In experiments on bulk SrSi2 (SrSi2 type, P4332), the band gap is 0.04 eV (thermal gap from carrier density at 180-300 K, Hall carrier density). We ran r²SCAN on the (001) surface of SrSi2 in P4332 (4.9 Å film) and found that its calculated band gap is 0.00 eV.
We ran PBE0@PBE on GaAlN2 in P3m1 and found that its calculated smallest direct gap is 4.643 eV.
We ran GGA-PBE on Na substituting for Mg in Mg2OsH6 in Fm-3m (1 in 8) and found that its net spin moment of the cell is 1 μB and its largest spin moment on one atom is 0.204 μB.
We ran r²SCAN on the (001) surface of W2MoSi6 in Immm (14.5 Å film) and found that its calculated band gap is 0.00 eV.
In experiments on Ti (P63/mmc), the volume is 17.66 Å³/atom (diffraction). When Ti in P6/mmm is calculated with EAM (force field), the volume is 17.5 Å³/atom.
In the lab, TiSi2 (Fddd) shows a formation enthalpy of -171 kJ/mol, or -0.591 eV/atom (solute-solvent drop calorimetry). We ran SevenNet-0 (machine-learned potential) on C49-TiSi2 and found that its formation energy is -0.60 eV/atom.
We ran PET-MAD-S 1.6+D3(BJ) (machine-learned potential) on a 2D slab of 4H-SnS2 (1 layer) and found that its cleavage energy is 0.30 J/m2.
We ran PET-OMat-S (machine-learned potential) on ordered Mg0.5Zn0.5Se in R3m and found that its volume is 25.3 Å³/atom.